L10 PdZn: calculated and measured properties

### Lattice constant a
| source | value | notes |
|---|---|---|
| PBEsol | 2.865 Å | calculated |
| PBE | 2.912 Å | calculated |
| expt. | 2.899 Å | diffraction |

### Lattice constant c
| source | value | notes |
|---|---|---|
| PBE | 3.409 Å | calculated |
| PBEsol | 3.342 Å | calculated |
| expt. | 3.346 Å | diffraction |

### Volume
| source | value | notes |
|---|---|---|
| r2SCAN+rVV10 | 13.74 Å³/atom | calculated |
| PET-OMAD-S (machine-learned potential) | 13.7 Å³/atom | calculated |
| MS2 | 13.73 Å³/atom | calculated |
| MACE-MPA-0 (machine-learned potential) | 14.46 Å³/atom | calculated |
| PBEsol | 13.73 Å³/atom | calculated |
| r2SCAN | 13.92 Å³/atom | calculated |
| PBE | 14.43 Å³/atom | calculated |
| PW91 | 14.31 Å³/atom | calculated |
| PET-OMat-S (machine-learned potential) | 14.46 Å³/atom | calculated |
| RPBE | 14.83 Å³/atom | calculated |
| rVV10 | 14.79 Å³/atom | calculated |
| LDA | 13.19 Å³/atom | calculated |
| vdW-DF-C09 | 13.67 Å³/atom | calculated |
| WC | 13.74 Å³/atom | calculated |
| expt. | 14.06 Å³/atom | diffraction |